DFT results

Formula & Space group & Case & Theory & Remark & Top optical phonon [cm-1] & expt. \\
\hline
Sr$_2$GeO$_4$ (strontium orthogermanate) & #11 & - & r²SCAN+D3(BJ) & without LO-TO splitting & 753 & - \\
Sn$_2$Si$_3$Se$_6$ & #5 & - & DFT-PBEsol & without LO-TO splitting & 295 & - \\
TlBiSTe & #160 & - & PET-OMAD-S (machine-learned potential) & without LO-TO splitting & 180 & - \\
L12 Pt$_3$Ag & #221 & biaxial ε$_∥$ = +0.8%, (001) plane & DFT-r2SCAN & without LO-TO splitting & 198 & - \\
Cu2ZnSnS4 & I-42m & +2.25% uniaxial strain along [100], other dimensions held & DFT-r2SCAN & without LO-TO splitting & 338 & unstrained Cu2ZnSnS4 (I-4): highest zone-centre phonon 352 cm⁻¹ (single crystal, polarised Raman scattering) \\
ScPtNi2 & P4/mmm & at 10 GPa & HSE12 & without LO-TO splitting & 292 & - \\
SnPbHgO$_2$Cl$_2$ & #8 & - & DFT-r2SCAN & without LO-TO splitting & 525 & - \\
alpha-oxygen (O) & - & at a pressure of 1.5 GPa & HSE06+D3(BJ) & without LO-TO splitting & 1739 & - \\
SrYZn & #139 & - & DFT-PBEsol & without LO-TO splitting & 158 & - \\
Hg3NCl3 & Pm & - & SOGGA & doubtful; without LO-TO splitting & 556 & - \\
ZrTeHBr & #160 & - & MACE-MPA-0+D3(BJ) (machine-learned potential) & without LO-TO splitting & 963 & - \\
MgAg$_6$Al & #123 & - & PET-MAD-S 1.6 (machine-learned potential) & without LO-TO splitting & 213 & - \\
Si$_3$Ge$_2$Sn & #119 & -3.6% strain along [001], no Poisson relaxation & GFN1-xTB (tight binding) & without LO-TO splitting & 451 & - \\
In$_4$NSb$_3$ & #160 & - & DFT-PBEsol & without LO-TO splitting & 492 & - \\
TiAs$_2$O$_6$F$_2$ & #164 & in the HfAs$_2$O$_6$F$_2$ lattice & r²SCAN+D3(BJ) & without LO-TO splitting & 966 & - \\
Ag3Cu & Pm-3m & - & DFT-r2SCAN & without LO-TO splitting & 182 & - \\
Ti$_4$CoSi & #97 & - & DFT-PBEsol & without LO-TO splitting & 414 & - \\
CoSn$_2$ (cobalt distannide) & #140 & - & DFT-PBEsol & without LO-TO splitting & 230 & - \\
Mn2Fe2PdPt & P2/m & - & DFT-PBEsol & not the ground state; without LO-TO splitting & 302 & - \\
ZnHg2S3 & Cc & - & DFT-PBEsol & without LO-TO splitting & 308 & - \\
SrSi2 & P63/mmc & - & DFT-PBEsol & without LO-TO splitting & 433 & - \\
MgMoO$_4$ (magnesium molybdate) & #63 & - & DFT-PBEsol & without LO-TO splitting & 956 & - \\
ZnAl$_2$SiN$_4$ & #121 & in the ZnAl$_2$GeN$_4$ lattice & BEEF-vdW & without LO-TO splitting & 741 & - \\
Pb3HgS2Se2 & R3m & - & DFT-r2SCAN & without LO-TO splitting & 225 & - \\
Sc$_2$AlP & #63 & - & DFT-r2SCAN & without LO-TO splitting & 421 & - \\
stannite Cu$_2$HgGeS$_4$ & - & biaxial ε$_∥$ = -0.5%, (110) plane & DFT-PBEsol & without LO-TO splitting & 371 & - \\
BeCd4SeTe4 & Imm2 & - & PET-OMat-S (machine-learned potential) & without LO-TO splitting & 409 & - \\
Be$_2$Si$_2$P$_3$Sb & #5 & - & DFT-r2SCAN & without LO-TO splitting & 572 & - \\
Mg$_3$ZnS$_2$Se$_2$ & #160 & - & DFT-PBEsol & without LO-TO splitting & 381 & - \\
SrPtSeO$_6$ & #149 & - & r²SCAN+D3(BJ)-ATM & without LO-TO splitting & 711 & - \\
CdO & Fm-3m & -1.6% biaxial strain in the (001) plane & HISS & without LO-TO splitting & 304 & unstrained CdO (rocksalt, Fm-3m): highest zone-centre phonon 262 cm⁻¹ (infrared measurements) \\
In$_2$SiS & #166 & - & DFT-r2SCAN & without LO-TO splitting & 252 & - \\